r²SCAN+U predicts that Ce3Th2O9 in No. 8 has a DOS(EF) of 0.73 per eV per atom.
GW (G0W0 from r²SCAN) predicts that defect chalcopyrite HgAl2Se4 has a calculated electronic band gap of 2.88 eV.
r²SCAN+rVV10 predicts that C4H14Br4N2Pd in No. 14 has an energy above the ground-state hull of 40 meV/atom, an E_coh of 3.71 eV/atom and a density ρ of 3.06 g cm⁻³.
r2SCAN gives pyrochlore lanthanum stannate a K0 of 173 GPa. As measured, La2Sn2O7 (Fd-3m) has a bulk modulus of 188.9 GPa (powder, ultrasonic resonance).
HSE06 gives Cs3KMg2F9 in No. 164 a calculated electronic band gap of 0.00 eV.
r2SCAN predicts that Ta6Mo5Fe in No. 71 has an intraband plasma frequency of 4.86 eV, an RMS Fermi velocity of 5.07 ×10⁵ m/s, a bulk resistivity × electron mean free path of 11.5 ×10⁻¹⁶ Ω m², a smallest principal plasma frequency of 4.36 eV, a maximum plasma frequency of 5.56 eV and a figure of merit ρλ along the optimal transport axis of 9.42 ×10⁻¹⁶ Ω m².
r2SCAN gives V12RhPt3 in No. 47 a density of states at the Fermi energy including spin-orbit interaction of 1.07 per eV per atom and a cohesive energy with SOC of 5.23 eV/atom.
r²SCAN+rVV10 shifted to the HSE06 gap gives Rb6Pd3Br4Cl8 in Amm2 an index of refraction along a at a wavelength of 589 nm of 1.62, a nb(589 nm) of 1.84 and a RI at 589 nm (along c) of 1.90.
r2SCAN gives RuCuAl2 in No. 123 an energy width ΔE of the hyperbolic window of 0.00 eV and an average interband ε₂ between 800 and 2500 nm of 24.
r2SCAN gives HfNi2Pt in No. 63 a spectral reflectance R(λ) at 450 nm of 58 %, a spectral reflectance R(λ) at 550 nm of 59 %, a spectral reflectance R(λ) at 633 nm of 59 % and a spectral reflectance R(λ) at 650 nm of 59 %.
r2SCAN predicts that Al8Si in No. 139 has a spectral reflectance R(λ) at 450 nm of 90 %, a spectral reflectance R(λ) at 550 nm of 88 %, a spectral reflectance R(λ) at 633 nm of 86 % and a spectral reflectance R(λ) at 650 nm of 85 %.
HSE06 gives Ba4Pb2Zn4B14O31 in No. 1 a calculated Eg (direct) of 5.10 eV, a calculated band-gap energy (incl. SOC) of 4.64 eV and a calculated smallest direct gap including spin–orbit coupling (SOC) of 4.80 eV.